Calculated properties

* BiCu₂Ca₂Sb (space group P4̄m2): r2SCAN E_form -0.64 eV per atom
* TaNb₃As₂Bi₂ (space group Cm): r2SCAN E_form -0.21 eV per atom
* MnNi2Co (space group I4/mmm): SevenNet-l3i5 (machine-learned potential) E_form -0.03 eV per atom
* Ni₂LaMgP₂ (space group P3̄m1): OFR2 E_form -0.94 eV per atom
* Sn₂SeTe (space group Pmn2₁): HSE06 (remark: doubtful: it includes the strain energy of another functional's geometry) E_form -0.34 eV per atom
* Pd₈Mo (space group I4/mmm): MACE-MPA-0 (machine-learned potential) E_form -0.09 eV per atom
* BaCa3O12 (space group C2): LDA (remark: doubtful: it includes the strain energy of another functional's geometry) E_form -1.74 eV per atom
* Sr2ZrTiO6 (space group P4/mmm): HSE06 (remark: doubtful: it includes the strain energy of another functional's geometry) E_form -3.35 eV per atom
* Hf₃GeN₂ (space group P6₃/mmc): SOGGA11 E_form -1.43 eV per atom
* Pd₄MgO₈ (space group R3̄m): r2SCAN E_form -0.74 eV per atom
* V₂NbSb (space group Ama2): MS1 (remark: doubtful: it includes the strain energy of another functional's geometry) E_form -0.29 eV per atom
* 1T-TiS2 (space group P-3m1): SCAN+rVV10 E_form -1.58 eV per atom [measured: formation enthalpy = -407 kJ/mol (powder, thermochemical tables of Kubaschewski et al.)]
* Sn₂TeSe₆ (space group C2/m): r²SCAN+rVV10 E_form -0.29 eV per atom
* HgBeSiSe₄ (space group I4̄): r2SCAN E_form -0.54 eV per atom
* Ga₄TaZr (space group P6/mmm): LDA (remark: doubtful: it includes the strain energy of another functional's geometry) E_form -0.22 eV per atom
* MoHgF₆ (space group R3̄m): vdW-DF2 E_form -2.36 eV per atom
* VSi (space group P2₁3): r2SCAN E_form -0.45 eV per atom
* CrMg2AuN (space group P4/mmm): HSE06 (remark: not the ground state; doubtful: it includes the strain energy of another functional's geometry) E_form -0.46 eV per atom
* BiLa₄Se₂S (space group Fmmm): vdW-DF-cx (remark: doubtful: it includes the strain energy of another functional's geometry) E_form -1.83 eV per atom
* ScTiNi4Al2 (space group P-6m2): TM E_form -0.52 eV per atom
* PtCo₅MoTa (space group P1): PBEsol E_form -0.24 eV per atom
* In₂Cu₂NiAuTa₂ (space group P4̄m2): PBEsol E_form 0.07 eV per atom
* AlTl₂MgCa (space group I4̄m2): r2SCAN E_form -0.19 eV per atom
* PtRh₄Si₂ (space group R3̄m): r2SCAN E_form -0.49 eV per atom
* Sn₃Pb₃Se₄Te₂ (space group C2/m): LAK (remark: doubtful: it includes the strain energy of another functional's geometry) E_form -0.39 eV per atom
* Hf₃Cu₂Si₄ (space group C2/m): PET-OMat-S (machine-learned potential) E_form -0.53 eV per atom
* Cr₄Ta₅ (space group I4/mmm): PET-OMat-S (machine-learned potential) E_form 0.02 eV per atom
* Co₂Si₃ (space group P3̄m1): r2SCAN E_form -0.39 eV per atom
* MoWSi4 (space group P4/nmm): PBEsol E_form -0.53 eV per atom
* C₉H₃I₂NO₂S (space group C2/c): HSE06+D3(BJ) E_form -0.04 eV per atom
* Pt₂SnS₃Se₃ (space group P3m1): HSE06+D3(BJ) (remark: doubtful: it includes the strain energy of another functional's geometry) E_form -0.44 eV per atom
* SnHgAg₂S₄ (space group Ama2): PBEsol E_form -0.23 eV per atom